Calculated properties

We ran WC on α-quartz GeO2 in P3221 and found that its energy relative to the Fd3̄m phase is -253.2 meV per atom.
We ran PET-OMat-S (machine-learned potential) on alpha-Sn ((001) in-plane biaxial strain of +1.5%) and found that its ΔE vs. the undeformed cell is 1.909 meV per atom and its average of the two in-plane principal stresses (tension taken as positive) is 0.577 GPa.
We ran PBEsol on MoP in P6₃/mmc (P63/mmc before relaxation) and found that its electronic density of states near the Fermi level (within about 0.4 eV) is 0.414 states/eV per atom.
When Ti₂LaS₄I in P4/mmm is calculated with r²SCAN, the electronic density of states near the Fermi level (within about 0.2 eV) is 0.555 states/eV per atom.
We ran r²SCAN on Co3Ni2Si10 in I4/mmm and found that its lattice parameter along the a axis is 3.765 Å, its length of lattice vector c is 26.66 Å, its density ρ is 5.052 g/cm^3 and its nearest-neighbor distance averaged over all atoms is 2.295 Å.
When Al₆InSb₅As₂ in Imm2 is calculated with optB88-vdW, the hole effective mass (harmonic mean over directions) is 0.170 m_0.
We ran r²SCAN on SnZn₂O₄ in Pbam (biaxially strained by +1% in the (001) plane, cell otherwise fixed) and found that its theoretical minimum direct energy gap is 1.869 eV.
When beta-Ga₂O₃ in C2/m ((100) in-plane biaxial strain of +1%) is calculated with PET-OMAD-S (machine-learned potential), the ΔE vs. the undeformed cell is 1.477 meV per atom and the average of the two in-plane principal stresses (tension taken as positive) is 2.218 GPa.
When a sheet of CuBr is calculated with vdW-DF, the theoretical minimum direct energy gap is 1.819 eV.
When SnTiSr₂O₆ in P4/mbm is calculated with PBE, the lowest ω_opt(Γ) (< 0 if imaginary) is -160.0 1/cm, the ⟨ε_∞⟩ is 5.167 and the static refractive index n(0) averaged over directions is 2.273.
When Al₅In₃N₈ in Cm is calculated with PBE, the electron effective mass is 0.23 m_0.
We ran PBEsol on ScGe2TaO6 in P4/mmm and found that its heat of formation is -2.1 eV atom⁻¹.
When Bi₃In₅ in I4/mcm (-3% uniaxial deformation along [110]) is calculated with LDA, the lattice parameter along the a axis is 8.201 Å, the length of lattice vector c is 12.82 Å, the density ρ is 9.262 g/cm^3, the nearest-neighbor distance averaged over all atoms is 3.146 Å, the d_min(Bi–first shell) is 3.067 Å and the longest Bi bond length in the first coordination shell is 3.547 Å. Experiment gives unstrained Bi3In5 (tetragonal, I4/mcm) a = 8.544, c = 12.68 Å.
We ran PBEsol on AuLa₂Ge₃Si₃ in Amm2 (at a pressure of 4 GPa) and found that its V/N is 20 A^3/atom.
When Zn2Cd2SeTe3 in R3m (-3.6% biaxial strain in the (0001) plane) is calculated with PBE, the theoretical minimum direct energy gap is 0.313 eV.
When Al₂Ga₃InN₆ in P3m1 is calculated with HSE06@PBE, the theoretical band-gap energy is 2.2 eV.
We ran PET-MAD-S 1.6 (machine-learned potential) on Pb3SnSe2Te2 in Pmmm and found that its heat of formation is -0.5 eV atom⁻¹.
We ran PBE on LaLiCs₂Cl₆ in P4/mmm ((001) in-plane biaxial strain of -3%) and found that its strain perpendicular to the (001) plane is 1.501 %.
We ran MACE-MPA-0 (machine-learned potential) on Ni₃ISn₂N in R3m and found that its V/N is 17 A^3/atom.
We ran PBE on Zn₂As₃I in C2/c and found that its theoretical band-gap energy is 0.9 eV.
We ran LDA on Ga4P3N in P-43m (remark: doubtful) and found that its electronic density of states near the Fermi level (within about 0.2 eV) is 0.027 states/eV per atom.
When Cu₂Ag₂OS in Cmm2 (-3% uniaxial deformation along [100]) is calculated with SevenNet-l3i5 (machine-learned potential) (remark: doubtful: it relaxed to a cell whose proportions differ from the given one's by over 8%), the V/N is 18 A^3/atom.
We ran PBE on austenitic GaMnNi₂ and found that its heat of formation is -0.3 eV atom⁻¹. Experiment gives it a formation enthalpy of -119 kJ/mol, or -0.309 eV per atom (give or take 0.04, by high-temperature direct reaction calorimetry).
We ran PBE on Pt₂Li in Fd3̄m and found that its lowest ω_opt(Γ) (< 0 if imaginary) is 40.74 1/cm.